Calculated properties

| Crystal | Symmetry | Case | Theory | Remark | Result | expt. |
|---|---|---|---|---|---|---|
| GaScInN3 | I4mm | - | PW91 | - | calculated band gap 0.9 eV | - |
| L11 AgPt | - | - | DFT-PBEsol | - | cell volume per atom 16 Å^3/atom | - |
| C2HfSi | No. 160 | - | DFT (LDA) | without LO-TO splitting | highest-frequency Γ mode without LO–TO splitting 790 cm-1 | - |
| C2NbTi | No. 164 | - | DFT-PBEsol | - | bulk resistivity × MFP, directional mean 11.71 10⁻¹⁶ Ω m²; resistivity–mean free path product in the basal plane 10.28 10⁻¹⁶ Ω m²; c-axis resistivity scaling figure of merit (ρ0λ) 16.24 10⁻¹⁶ Ω m²; Poisson's ratio (Hill) 0.249; longitudinal sound velocity vl (polycrystalline) 8.802 km s⁻¹; isotropic aggregate VS 5.091 km s⁻¹ | - |
| BaMg2Sb2 | No. 164 | - | mBJ | - | electron effective mass 0.37 m0 | - |
| PPtY | No. 216 | - | PET-OMAD-S (machine-learned potential) | - | second-order elastic constant C11 139.5 GPa; second-order elastic constant C12 91.57 GPa; second-order elastic constant C44 -3.17 GPa | - |
| C3GeSi4 | No. 215 | - | MS2 | - | formation energy referenced to the F-43m phases of SiC and SiGe 428.9 meV/atom | - |
| CaMg2Sb2 | P-3m1 | -0.5% biaxial strain in the (0001) plane | DFT-PBEsol | without LO-TO splitting | highest-frequency Γ mode without LO–TO splitting 246 cm-1 | - |
| beta-strontium cyanamide | No. 166 | +0.8% biaxial strain in the (0001) plane | DFT (LDA) | - | cell volume per atom 17 Å^3/atom | unstrained SrCN2 (R-3m): volume = 17.12 Å³/atom (293 K, diffraction) |
| delta′-NbN | P63/mmc | +1% biaxial strain in the (0001) plane | SevenNet-0 (machine-learned potential) | - | frequency of the lowest Γ-point optical mode (negative values denote imaginary frequencies) 109.8 cm-1 | - |
| AuGa2 | No. 225 | - | PBE+D3(BJ) | - | calculated band gap 0.0 eV | band gap = 0 eV (CaF2 type, a metal, no gap) |
| zinc-blende aluminum antimonide | - | - | PW91 | - | harmonic average of the effective mass of holes over crystal directions 0.179 m0 | hole mass = 0.4 m_e (mean value) |